Computed values

compound, symmetry, system, theory, remark, result, experiment
HfGeSi2O8, Cmm2, -, PBE, doubtful: it includes the strain energy of another functional's geometry, heat of formation -2.4 eV/atom, -
ordered Hf0.75Ti0.25N, Pm-3m, +1.5% equibiaxial strain in (001), PBE, -, D(E) averaged from about 0.2 eV below to about 0.2 eV above EF 0.408 states/eV per atom; E_strain 8.483 meV atom⁻¹; ⟨σ∥⟩ (tension positive) 8.316 GPa, -
SnNi2Sc2, P4/mbm, -, PBE, -, net spin moment 0.0 μB/atom, -
SnGe, P63mc, -1.2% biaxial strain in the (11-20) plane, PET-OMAD-S (machine-learned potential), -, E_strain 2.355 meV atom⁻¹; ⟨σ∥⟩ (tension positive) -1.086 GPa, -
8H-ZnS, P63mc, "+1% biaxial strain in the (10-10) plane, other dimensions held", PET-MAD-S 1.6 (machine-learned potential), -, E_strain 2.130 meV atom⁻¹; ⟨σ∥⟩ (tension positive) 1.694 GPa, -
CrLaSrO4, P2_12_12_1, -, PBE+U, -, heat of formation -3.1 eV/atom, -
Nb5CN4, R-3m, -, PET-MAD-S 1.6 (machine-learned potential), without LO-TO splitting, maximum zone-center phonon frequency (no LO-TO splitting) 621 cm-1, -
ordered YGa0.5Al0.5N2, P3m1, -, PBE, -, D_calc 4.633 g/cm³; avg. NN distance rNN 2.018 Å; unit-cell parameter a 3.524 Å; cell length c 11.02 Å; Y-site bond length averaged over the 4 nearest neighbours 2.211 Å, -
AlGa6N2As5, Cm, -, PBE, -, N-site bond length averaged over the 4 nearest neighbours 2.096 Å, -
MgCa3F8, Cmmm, -2% equibiaxial strain in (010), PBE, -, unit-cell parameter a 7.407 Å; lattice parameter b 10.90 Å; cell length c 3.766 Å; D_calc 3.238 g/cm³; avg. NN distance rNN 2.247 Å; shortest Mg nearest-neighbour distance 2.185 Å, -
Li4AsH, I41/a, -, PBEsol, -, heat of formation -0.5 eV/atom, -
Ga5InNAs5, P3m1, -, PET-OMAD-S (machine-learned potential), -, bulk modulus 68 GPa, -
MgCaZnO3, P3m1, -, HSE03, -, theoretical E_gap 3.3 eV, -
rocksalt titanium nitride, Fm-3m, +1% [001] uniaxial strain, SevenNet-l3i5 (machine-learned potential), -, lowest zone-center optical phonon frequency (negative if imaginary) 457.6 cm-1, -
rhodium aluminide (RhAl), Pm-3m, same cell size and shape as RhIn, PBEsol+SOC, -, D(E) averaged from about 0.2 eV below to about 0.2 eV above EF 0.465 states/eV per atom, -
B1 lead telluride, -, -, GLLB-SC, -, theoretical direct band gap 1.567 eV, "smallest direct gap = 0.32 eV (rocksalt, 300 K, direct)"
lithium manganese phosphate (LiMnPO4), Pnma, +1.5% [001] uniaxial strain, PBEsol, not the ground state, effective mass of electrons 4.30 m_e, -
Ni4V4NbP4, I4/m, -, PBE, -, heat of formation -0.7 eV/atom, -
AlGa2ScO6, R3, -1% equibiaxial strain in (0001), PBEsol, -, E_strain 3.057 meV atom⁻¹; ⟨σ∥⟩ (tension positive) -4.677 GPa, -
SnMn3, P6_3/mmc, -, PBE, -, V/N 14 Å3/atom, volume = 15.77 Å³/atom (diffraction)
FeSbAs, Pmn2_1, +1% equibiaxial strain in (001), LDA, -, E_strain 3.331 meV atom⁻¹; ⟨σ∥⟩ (tension positive) 3.144 GPa, -
Sn3SiGe5C9, P31m, -, GLLB-SC, -, theoretical E_gap 2.2 eV, -
CuNi4Co2Fe, Pmm2, -, PBEsol, -, heat of formation 0.0 eV/atom, -
RuCu9Al2, P-3m1, at 7.5 GPa, PBEsol, -, D(E) averaged from about 0.4 eV below to about 0.4 eV above EF 0.460 states/eV per atom, -
InGaPSb, P3m1, +2.4% biaxial strain in the (0001) plane, PBEsol, -, E_strain 11.90 meV atom⁻¹; ⟨σ∥⟩ (tension positive) 2.893 GPa, -
rocksalt vanadium carbide, -, 12 GPa, PBEsol, -, unit-cell parameter a 4.082 Å; D_calc 6.148 g/cm³; avg. NN distance rNN 2.041 Å; shortest C nearest-neighbour distance 2.041 Å; d_max from C to its first coordination shell 2.041 Å; (V − V0)/V0 -3.393 %, "VC (Fm-3m) at ambient pressure: a = 4.182 Å (293 K); VC (cubic, Fm-3m) at ambient pressure: density = 5.71 g/cm³ (theoretical (fully dense))"
ordered Sn0.2Ge0.8S0.4Se0.6, R3m, +1% equibiaxial strain in (10-10), LDA, -, E_strain 1.064 meV atom⁻¹; ⟨σ∥⟩ (tension positive) 0.887 GPa, -
ZnSnCl6, R-3, -, PBE, -, unit-cell parameter a 6.323 Å; cell length c 16.95 Å; D_calc 3.367 g/cm³; avg. NN distance rNN 2.494 Å, -
Ga5PAsSb3, R3m, -, PET-OMat-S (machine-learned potential), -, Hill shear modulus 30.94 GPa; E_Hill 77.14 GPa; elastic modulus C11 96.23 GPa; elastic modulus C12 31.20 GPa; elastic modulus C13 23.74 GPa; elastic modulus C33 107.1 GPa, -
SnGeS2, P4/mmm, -, PBEsol, doubtful, elastic modulus C44 23.67 GPa; Hill-averaged Poisson ratio 0.251; polycrystalline longitudinal sound velocity 4.855 km s⁻¹; shear sound speed (polycrystalline) 2.799 km s⁻¹; Debye temperature ΘD from the average sound velocity 332.8 K, -
ordered InP0.5Sb0.5, R3m, -, PBEsol, -, D(E) averaged from about 0.2 eV below to about 0.2 eV above EF 0.052 states/eV per atom, -
InGa2P3, P3m1, -2.25% equibiaxial strain in (0001), r2SCAN, -, V/N 21 Å3/atom, -